DFT results

Formula, Space group, measured, Theory, Result
stannite-type Cu2HgGeS4, -, "a = 5.48, c = 10.532 Å (powder X-ray diffraction)", r2SCAN, unit cell dimension a 5.507 Å; unit-cell parameter c 10.49 Å
ordered Al0.5Ga0.5Te, "Cm, monoclinic", -, r2SCAN+D3(BJ), harmonic mean of the directional hole effective masses 0.308 m_0; Hill-averaged shear modulus G_H 16.13 GPa; Young's modulus (Voigt–Reuss–Hill average) 39.77 GPa; energy relative to the composition-weighted average of GaTe and AlTe in their R-3m forms -16.09 meV per atom; VRH Poisson's ratio 0.233